First-principles data

rhombohedral double perovskite Ba$_{2}$BiSbO$_{6}$ (+0.5% (0001) biaxial strain) was studied in HSE, where its computed lowest direct band-gap energy E$_{dir}$ equals 3.980 eV, its median optical transition energy equals 8.995 eV, its strain energy equals 0.457 meV atom⁻¹ and its average in-plane normal stress (+ tensile, − compressive) equals 1.159 GPa.

SbNO2F6 (Cmmm) was studied in r2SCAN+D3(BJ), where its computed lowest direct band-gap energy E$_{dir}$ equals 4.130 eV.

Within rVV10, triclinic C$_{5}$H$_{5}$N$_{3}$O (P$\bar{1}$) (4 GPa) is found to have a computed lowest direct band-gap energy E$_{dir}$ of 2.052 eV.

orthorhombic In$_{4}$B$_{3}$P$_{7}$ (Imm2) was studied in HSE, where its computed lowest direct band-gap energy E$_{dir}$ equals 1.139 eV.

Within SCAN0, cubic In$_{2}$Ga$_{2}$PAs$_{3}$ (F$\bar{4}$3m) is found to have a computed lowest direct band-gap energy E$_{dir}$ of 1.678 eV.

As measured, ZrO2 (monoclinic, P21/c) at ambient pressure has a smallest direct gap of 5.3 eV (electron energy loss spectroscopy). Within HSE06@PBE, ZrO2 (Pnma) (at 1.5 GPa) is found to have a computed lowest direct band-gap energy E$_{dir}$ of 6.230 eV.

Within HSEsol, rhombohedral Al$_{5}$P$_{2}$As$_{2}$Sb (R3m) is found to have a computed lowest direct band-gap energy E$_{dir}$ of 1.435 eV.

Within HSE, α-Zn$_{2}$V$_{2}$O$_{7}$ (4.5 GPa) is found to have a computed lowest direct band-gap energy E$_{dir}$ of 3.602 eV.

Hf2Sn3S4Se6 (P3m1) (-0.75% biaxial strain in the (0001) plane) was studied in HSE06+D3(BJ), where its computed lowest direct band-gap energy E$_{dir}$ equals 1.723 eV.

rhombohedral Cd$_{3}$MgS$_{2}$Te$_{2}$ (R3m) was studied in HSE, where its computed lowest direct band-gap energy E$_{dir}$ equals 0.996 eV and its directional harmonic mean hole mass ⟨1/m$_{h}$*⟩⁻¹ equals 0.335 mₑ.

monoclinic In$_{5}$GaSe$_{6}$ (Cm) (-1% (001) biaxial strain) was studied in N12-SX, where its computed lowest direct band-gap energy E$_{dir}$ equals 1.528 eV.

Ca2AlTaO6 (Fm-3m) (on the lattice of Sr2AlTaO6) was studied in GGA-PBEsol, where its computed lowest direct band-gap energy E$_{dir}$ equals 3.493 eV.

Within HSE, orthorhombic PbAu$_{2}$GeO$_{4}$ (I222) is found to have a computed lowest direct band-gap energy E$_{dir}$ of 2.529 eV.

Within DD-r2SCANH, orthorhombic Ge$_{2}$N$_{2}$O (Cmc2$_{1}$) is found to have a computed lowest direct band-gap energy E$_{dir}$ of 5.605 eV.

Within HSE, CdIn2O4 (P-42m) is found to have a computed lowest direct band-gap energy E$_{dir}$ of 2.167 eV, a G$_{H}$ of 23.20 GPa, a modulus of elasticity (Hill average) of 63.18 GPa, an elastic stiffness coefficient c$_{11}$ of 92.25 GPa, an elastic stiffness coefficient c$_{12}$ of 79.14 GPa and an elastic stiffness coefficient c$_{13}$ of 63.19 GPa.

cubic Rb$_{2}$MgCdF$_{6}$ (Fm$\bar{3}$m) (+2% biaxial strain in (001), no Poisson relaxation) was studied in HSE, where its computed lowest direct band-gap energy E$_{dir}$ equals 7.053 eV, its strain energy equals 4.678 meV atom⁻¹ and its average in-plane normal stress (+ tensile, − compressive) equals 2.796 GPa.

In experiments on Ne (solid, Fm-3m) at ambient pressure, the band gap is 21.4 eV (between occupied and unoccupied single-particle bands). Within SCAN0, cubic Ne (Im$\bar{3}$m) (2 GPa) is found to have a computed lowest direct band-gap energy E$_{dir}$ of 16.55 eV.

monoclinic Y$_{4}$Hf$_{3}$Si$_{3}$O$_{18}$ (Cm) was studied in GGA-PBEsol, where its computed lowest direct band-gap energy E$_{dir}$ equals 3.990 eV.

As measured, BaAl2O4 (P63) has an optical gap of 6.5 eV (roughly, at 10 K, by ultraviolet excitation spectroscopy, on a powder). Within B3PW91, hexagonal BaAl$_{2}$O$_{4}$ (P6$_{3}$22) (+2.4% axial strain in the [0001] direction) is found to have a computed lowest direct band-gap energy E$_{dir}$ of 6.119 eV.

In experiments on unstrained Li3PO4 (γ, Pnma), the band gap is 8.0 eV (single crystal). Within HSE, beta-Li$_{3}$PO$_{4}$ (-3% axial strain in the [100] direction) is found to have a computed lowest direct band-gap energy E$_{dir}$ of 7.946 eV.

orthorhombic CdPbMg$_{2}$O$_{4}$ (Pmm2) was studied in HSE, where its computed lowest direct band-gap energy E$_{dir}$ equals 2.852 eV and its median optical transition energy equals 7.245 eV.

triclinic SnSiGeO$_{6}$ (P1) (+2.4% biaxial strain in (010), no Poisson relaxation) was studied in r²SCAN, where its computed lowest direct band-gap energy E$_{dir}$ equals 3.733 eV.

Within HSE, trigonal ZrTi$_{2}$Pt$_{3}$Si$_{3}$ (P3m1) is found to have a computed lowest direct band-gap energy E$_{dir}$ of 2.245 eV and a directional harmonic mean hole mass ⟨1/m$_{h}$*⟩⁻¹ of 0.594 mₑ.

As measured, unstrained TeO2 (alpha-TeO2 (paratellurite), P41212) has a smallest direct gap of 3.79 eV (powder, diffuse reflectance spectroscopy). alpha-TeO$_{2}$ (P4$_{1}$2$_{1}$2) (-1% axial strain in the [001] direction) was studied in DD-r2SCANH, where its computed lowest direct band-gap energy E$_{dir}$ equals 4.774 eV.

Within HSE, monoclinic CaGe$_{2}$O$_{5}$ (shear strain of +1.8% between the [100] and [010] directions) is found to have a computed lowest direct band-gap energy E$_{dir}$ of 4.657 eV, a strain energy of 0.696 meV atom⁻¹ and a tangential stress of 1.094 GPa.

Within HSEsol, PdTe2Br6 (P-1) is found to have a computed lowest direct band-gap energy E$_{dir}$ of 2.443 eV and a directional harmonic mean hole mass ⟨1/m$_{h}$*⟩⁻¹ of 1.488 mₑ.

C3Cl3N3 (C2/c) was studied in HSE06+D3, where its computed lowest direct band-gap energy E$_{dir}$ equals 5.535 eV and its directional harmonic mean hole mass ⟨1/m$_{h}$*⟩⁻¹ equals 2.011 mₑ.

rhombohedral MgB$_{2}$GeO$_{6}$ (R$\bar{3}$) was studied in BLYP, where its computed lowest direct band-gap energy E$_{dir}$ equals 4.095 eV.

Within vdW-DF3-opt1, Ti2RuNiSb2 (I-42d) is found to have a computed lowest direct band-gap energy E$_{dir}$ of 0.650 eV.

Experiment gives ZrTiO4 (alloy, Pbcn) at ambient pressure a band gap of 3.65 eV (diffuse reflectance at room temperature). ZrTiO4 (I41md) (at 3 GPa) was studied in HSE, where its computed lowest direct band-gap energy E$_{dir}$ equals 4.157 eV.

Within HSE, SrMgTi2N4 (P4mm) is found to have a computed lowest direct band-gap energy E$_{dir}$ of 1.970 eV.

triclinic C$_{10}$H$_{4}$Cl$_{2}$N$_{2}$S (P$\bar{1}$) (3 GPa) was studied in B1WC, where its computed lowest direct band-gap energy E$_{dir}$ equals 2.167 eV.